Crystal, Symmetry, Theory, Volume per atom [Å³ per atom], lab value
VNbO4, I41md, SevenNet-0 (machine-learned potential), 12, -
In₅P₂As₃, "R3m, #160", PBE, 28, -
NbVP2, Imm2, PBE, 15, -
InB₃N₄, "Pm, #6", PET-OMat-S (machine-learned potential), 9, -
RuCu₂, "I4/mmm, #139", PBE, 13, -
Zn₃CdTe₄, "P4̄3m, #215", Stillinger-Weber (force field), 30, -
normal spinel MgGa₂O₄, -, GFN1-xTB (tight binding), 11, -
SnSi₂O₆, "C2, #5", rigid-ion Morse (force field), 15, -
Ga₃AlP₄, "Amm2, #38", PET-OMAD-S (machine-learned potential), 20, -
SrPd₂BiP, "I4mm, #107", r2SCAN, 22, -
NbP, "I4₁md, #109", LDA, 15, -
Cu₂GaBS₄, "I4̄, #82", PBEsol, 16, -
Si₂GeSn, "P3m1, #156", PBEsol, 24, -
K₄ZnP₂, "R3̄m, #166", PBE, 35, volume 34.53 Å³/atom (diffraction)
wurtzite InAs, -, GFN1-xTB (tight binding), 28, InAs (F-43m): volume 27.79 Å³/atom (diffraction)
VTaC₂, "R3̄m, #166", PET-MAD-S 1.6 (machine-learned potential), 10, -
YTaO₄, "P2₁, #4", PBEsol, 12, YTaO4 (P2/c): volume 12.22 Å³/atom (diffraction)
Ta₃Nb₃As₂P₄, "Cm, #8", PBEsol, 16, -
BaPtSb, "P6̄m2, #187", SevenNet-l3i5 (machine-learned potential), 30, -
MgCd₂Te₃, "I4̄m2, #119", PET-MAD-S 1.6+D3(BJ) (machine-learned potential), 34, -
zinc-blende GaAs, -, PBE, 24, volume 22.59 Å³/atom (diffraction)
Zr₃NbN₄, "Pm3̄m, #221", SevenNet-0 (machine-learned potential), 12, -
AlF₃, "R3̄m, #166", PBE, 12, AlF3 (R-3c): volume 10.90 Å³/atom (diffraction)
zinc-blende InSb, "F4̄3m, #216", PBE, 37, volume 33.85 Å³/atom (diffraction)